trigonal Mo2Se3Te in No. 156, -1% uniaxial strain parallel to [11-20] by GW (G0W0@LDA) (remark: doubtful) -> calculated band gap Eg 0.51 eV; vs experiment: Mo2Se3Te (alloy, P63/mmc): optical gap = 1.42 eV (1 layer, photoluminescence peak)
TaVO5 in I4mm, at 12 GPa by DFT-PBE -> calculated lowest direct band-gap energy E_dir 0.390 eV
orthorhombic MnCrSe2 in No. 44 by DFT-PBE -> ρ_calc 5.854 g/cm^3, mean nearest-neighbour distance 2.630 Å, unit-cell parameter a 3.821 Å, b-axis length 11.88 Å, cell parameter along the c axis 6.623 Å, Se-site bond length averaged over the 6 nearest neighbours 2.661 Å
MnCdTe2 in R3m, at 2 GPa by DFT (LDA) (remark: not the ground state) -> net magnetization 1.25 μ_B/atom
trigonal H2CoO2 in No. 164, biaxially strained by -0.5% in the (0001) plane by rev-vdW-DF2 (remark: doubtful: the average over energy may be far from the value at the Fermi level itself, and can even change the other way) -> density of states within about 0.2 eV of the Fermi energy 0.892 states/eV per atom
rhombohedral AlGaO3 in No. 148, biaxially strained by -0.8% in the (0001) plane by DFT-PBE -> elastic strain energy 1.850 meV/atom, average in-plane stress (tensile positive) -3.999 GPa
BN in Fmm2, at 4 GPa by rev-vdW-DF2 (remark: without LO-TO splitting) -> highest phonon wavenumber at q = 0 (without LO–TO splitting) 1361 cm⁻¹; vs experiment: BN (hexagonal, AA' stacking, P63/mmc) at ambient pressure: highest zone-centre phonon = 1366 cm⁻¹ (Raman spectroscopy)
trigonal In4SeS in No. 156 by rev-vdW-DF2 -> calculated band gap Eg 0.00 eV
corundum-type In2O3 in No. 167 by RPBE (remark: doubtful: it includes the strain energy of another functional's geometry) -> energy difference ΔE with respect to the Pbcn phase -26.63 meV/atom
monoclinic In4ZnSiN6 in No. 8 by HSE06+D3(BJ) -> calculated lowest direct band-gap energy E_dir 1.112 eV
orthorhombic Sn8AuCu in No. 21 by DFT (r2SCAN) -> volume per atom 24.7 Å3/atom
CdHgZn2Se4 in P3m1, +2% biaxial strain in the (0001) plane by DFT-PBE -> calculated band gap Eg 0.19 eV
trigonal ZnCdS2 in No. 156, biaxially strained by +0.5% in the (0001) plane by DFT (LDA) -> volume per atom 21.1 Å3/atom
monoclinic Sn4SSe3 in No. 6 by rev-vdW-DF2 (remark: doubtful) -> hole effective mass (harmonic mean over directions) 0.466 m₀
InBi2SbTe6, 2D form by DFT-PBEsol (remark: doubtful) -> ionization energy 5.12 eV
orthorhombic TiZrSr2O6 in No. 38 by DFT-PBEsol -> ΔEf -3.30 eV/atom